First-principles data

1. CaNi<sub>2</sub>Al (space group P4/mmm, No. 123): HSE06 hybrid DFT cell volume per atom 15.4 Å3/atom
2. C<sub>18</sub>H<sub>10</sub>Cl<sub>2</sub>N<sub>2</sub>O<sub>4</sub> (space group P2<sub>1</sub>/c, No. 14), at 6 GPa: BEEF-vdW cell volume per atom 8.8 Å3/atom; vs observed: C18H10Cl2N2O4 (P21/c) at ambient pressure: volume 10.73 Å³/atom (300 K, diffraction)
3. V<sub>2</sub>MoZrN<sub>4</sub> (space group P-6m2, No. 187): MACE-MPA-0 (machine-learned potential) cell volume per atom 10.1 Å3/atom
4. Bi<sub>2</sub>S<sub>2</sub>Se (space group R3m, No. 160): rev-vdW-DF2 cell volume per atom 27.0 Å3/atom